Computed values

1. NiAuSn8 [#21]: DFT (LDA) mean density of states in a window of roughly ±0.2 eV centred on EF 0.396 states/eV per atom
2. CuAl2 (copper dialuminide) [#225], on the lattice of PtAl2: DFT (PBEsol) mean density of states in a window of roughly ±0.2 eV centred on EF 0.298 states/eV per atom, average Fermi velocity 11.14 10⁵ m/s
3. elpasolite (dipotassium sodium hexafluoroaluminate), +3% biaxial strain in the (110) plane: HSE06@PBE theoretical minimum vertical band gap 9.092 eV
4. CoCu [#187]: PET-OMat-S (machine-learned potential) elastic stiffness c44 48.83 GPa
5. AgCu7O4 [P2/m], -0.75% biaxial strain in the (010) plane: DFT (PBEsol) E(ε) − E(0) 0.331 meV atom⁻¹, average in-plane stress (σxx + σyy)/2 (tensile > 0) -0.476 GPa
6. Cd2PCl [#156]: PBE+D4 mean atomic volume 28.2 Å^3/atom
7. ordered W0.5Mo0.5S1.5Te0.5 [#156], +1.6% biaxial strain in the (0001) plane: PBE+D3(BJ) lattice strain perpendicular to the (0001) planes -0.566 %
8. Ag2H2PCl [Amm2]: r2SCAN+D3(BJ) mean density of states in a window of roughly ±0.2 eV centred on EF 0.063 states/eV per atom
9. CsLaBi [I4/mmm]: MACE-MPA-0 (machine-learned potential) bulk modulus B0 18 GPa
10. cubic diamond (carbon): PBEsol0 theoretical minimum vertical band gap 7.685 eV; vs measured: smallest direct gap = 7.02 eV (diamond, single crystal, 295 K, reflectance)
11. Mn3PtF8 [#111]: DFT (r2SCAN) magnetic moment 0.25 μB per atom
12. AuNiS2 [#166]: PET-OMat-S (machine-learned potential) formation enthalpy -0.24 eV per atom
13. BaPbSn2O6 [#121]: PBE+D3 CBM effective mass 0.56 m_e
14. LiLaHfTiO6 [#216], at 5 GPa: DFT (PBEsol) (remark: doubtful) orientationally averaged effective hole mass (harmonic average) 1.409 m_e
15. calcite-type manganese carbonate: DFT (PBEsol) mean atomic volume 10.0 Å^3/atom; vs measured: volume = 10.32 Å³/atom (diffraction)
16. Hf2TiCrN4 [P2/m]: MACE-MPA-0 (machine-learned potential) (remark: without LO-TO splitting) top zone-centre optical mode 495 1/cm